{"compound": "monoclinic SnGe2N4", "space_group": "P21/m", "system": "neutral Sn vacancy (V_Sn), supercell of 28 atoms", "method": "PBE+D3", "calculated gap between filled and empty levels [eV]": 0.087}
{"compound": "cubic Rh(111)", "space_group": "Fm-3m", "system": "film thickness 6.6 Å", "method": "PBEsol", "work function [eV]": 5.2, "measured": "work function 5.46 eV (single crystal, (111) face, recommended value from a review of measurements)"}